First-principles data

With PBE0@PBE, we obtain for ordered Mg0.5Zn0.5O (R-3m) (biaxially strained by -0.8% in the (0001) plane) a calculated direct gap E_g,dir of 5.317 eV. Experimentally, Mg0.5Zn0.5O (alloy, P63mc) has a band gap of 4.5 eV (film).
Calculations on PbZrSr2O6 (P4/mmm) with DFT (PBEsol) yield a calculated direct gap E_g,dir of 1.272 eV.
Calculations on ordered AlP0.5As0.5 (R3m) with rSCAN yield a calculated direct gap E_g,dir of 2.619 eV.
Calculations on a sheet of lead(IV) oxide (PbO2) with HSE06@PBE yield a calculated direct gap E_g,dir of 2.488 eV.
Calculations on zinc-blende CdTe (F-43m) (-1.5% uniaxial strain along [111]) with HSE06@PBE yield a calculated direct gap E_g,dir of 1.216 eV. Experiment gives unstrained CdTe (F-43m) a band gap of 1.45 eV (bulk).
With PBE0, we obtain for magnesium germanium nitride (MgGeN2) (P3m1) (biaxially strained by -2.25% in the (0001) plane, cell otherwise fixed) a calculated direct gap E_g,dir of 2.381 eV. In experiments on MgGeN2 (Pna21), the band gap is 4.28 eV (film, optical transmittance).
With DFT (PBEsol), we obtain for a sheet of MoS2 (on the lattice of MoSe2) a calculated direct gap E_g,dir of 1.390 eV.
With PBEsol+D3(BJ), we obtain for Ga4N3P (Imm2) a calculated direct gap E_g,dir of 0.258 eV.